DFT results

| compound | space group | system | method | remark | atomic volume [Å³/atom] | experiment |
|---|---|---|---|---|---|---|
| GdRbS2 (gadolinium rubidium sulfide) | R-3m | - | HSE06 hybrid DFT | - | 28.1 | volume = 27.92 Å³/atom (293 K, diffraction) |
| zinc blende GaSb | F-43m | pressurized to 1 GPa | DFT-LDA | - | 27.2 | - |
| half-Heusler CoNbSb | F-43m | - | r2SCAN meta-GGA | - | 17.5 | - |
| intermetallic CaCd3Ru2Zn6 | R3m | - | DFT (PBEsol) | - | 16.3 | - |
| CsNa2SbSe3S | Cm | - | r2SCAN meta-GGA | - | 32.9 | - |
| Cu2Al2SeS3 | C2 | - | SevenNet-0 (machine-learned potential) | - | 19.5 | - |
| MoVAl6 | P4/mmm | - | r2SCAN meta-GGA | - | 14.7 | - |
| ZrGeO4 | Cmmm | - | HSE06 hybrid DFT | - | 11.1 | ZrGeO4 (I41/a): volume = 10.41 Å³/atom (diffraction) |
| SrAgF4 | I4/mcm | - | HSE06 hybrid DFT | - | 15.7 | - |
| YInGa2N4 (yttrium indium gallium nitride) | I-4 | - | r²SCAN+D3(BJ)-ATM | - | 13.8 | - |
| CsYHgBr6 (cesium yttrium mercury bromide) | P312 | pressurized to 1 GPa | PET-OMat-S (machine-learned potential) | - | 39.0 | - |
| intermetallic CoNiCuAl3 | Amm2 | - | r2SCAN meta-GGA | - | 12.3 | - |
| AgAlS2 | P3m1 | -1.5% biaxial strain in the (0001) plane | WC | - | 17.6 | unstrained AgAlS2 (P3m1): volume = 18.14 Å³/atom (diffraction) |
| 1T-PdSe2 | P-3m1 | at 15 GPa | r²SCAN-L | - | 17.6 | PdSe2 (Pbca) at ambient pressure: volume = 21.20 Å³/atom (diffraction) |
| La2GaAl2Ge (lanthanum gallium aluminum germanide) | P-6m2 | +1% (0001) biaxial strain | SevenNet-0 (machine-learned potential) | - | 24.4 | - |
| Sb4AlNAs4 | I-4 | -1% uniaxial deformation along [110] | PET-OMAD-S (machine-learned potential) | doubtful: the cells may differ in a second way, such as a distortion that only some of them made, so their differences needn't come from the stated change | 23.8 | - |